DFT results

Q: What does r2SCAN meta-GGA give for tetragonal BaAl₂Ge₂ [#139]?
A: The E_f is -0.5 eV atom⁻¹.

Q: What does a Pourbaix diagram (r2SCAN, with tabulated energies of ions and oxides) give for triclinic Pb₂(PO₄)I [#2]?
A: The worst-case fractional loss of atoms other than oxygen and hydrogen by dissolution or gas release in the window pH 5 to 9, 0.6 to 1 V is 100 %, the product-to-parent volume ratio for oxygen-bearing solids formed at the maximum decomposition driving force over pH 5 to 9 and 0.6 to 1 V is 0.7, the maximum Pourbaix decomposition energy over pH 5 to 9 and 0.6 to 1 V is 0.04 eV atom⁻¹ and the maximum log₁₀ solubility (mol/kg) for pH 5–9 and potentials from 0.6 to 1 V is 0.00.

Q: What does a learned potential, on a structure that the potential relaxed and DFT didn't give for Sc3Rh3Si [R-3]?
A: The volume after relaxation with a machine-learning interatomic potential instead of DFT is 16.00 Å³/atom, the energy of formation ΔE_f from a machine-learned interatomic potential at the geometry optimized with that potential rather than DFT is -0.888 eV atom⁻¹ and the ΔE_MLIP vs. competing phases (MLIP-relaxed, not DFT-relaxed) is 206 meV atom⁻¹.

Q: What does r2SCAN meta-GGA give for tetragonal KNi₂TeSe [#123] (remark: the magnetic order is undecided)?
A: The site magnetic moment (max.) is 0.81 μ_B, the net magnetization is 0.20 T, the absolute spin polarisation at the Fermi level is 36 % and the E(lowest non-FM order) − E(FM) is 2 meV per magnetic atom.

Q: What does DFT (PBE) give for monoclinic cesium ferrate(VI) (Cs₂FeO₄) [#11]?
A: The theoretical minimum direct band gap is 1.25 eV.

Task: estimate the r2SCAN meta-GGA result for orthorhombic ScCoSn [#44].
Answer: net spin moment 0.0 μB/atom

Q: What does r2SCAN meta-GGA give for tetragonal LaBeSi [#109]?
A: The ρ_calc is 4.77 g/cc, the cohesive energy of the solid is 4.70 eV atom⁻¹ and the DOS at E_F is 0.43 per eV per atom.

Task: estimate the HSE06 hybrid DFT result for orthorhombic CaGa₂O(BO₃)₂ [#40].
Answer: atomic volume 14 Å³/atom

Q: What does r2SCAN+rVV10 give for cubic Ba₂PtTe [#225]?
A: The ρ_calc is 7.63 g/cc, the formation energy with respect to competing phases is 201 meV atom⁻¹ and the cohesive energy of the solid is 4.55 eV atom⁻¹.

Q: What does DFT (PBE) give for cubic K₂NaCuF₆ [#225]?
A: The site magnetic moment (max.) is 1.11 μ_B, the net magnetization is 0.00 T and the E(lowest non-FM order) − E(FM) is -6 meV per magnetic atom.

Q: What does r2SCAN+rVV10 give for tetragonal Cu₂FeI₄ [#121]?
A: The atomic volume is 30 Å³/atom.

Task: estimate the DFT (PBE) result for rhombohedral potassium lutetium sulfide (KLuS₂) [#166].
Answer: net spin moment 0.0 μB/atom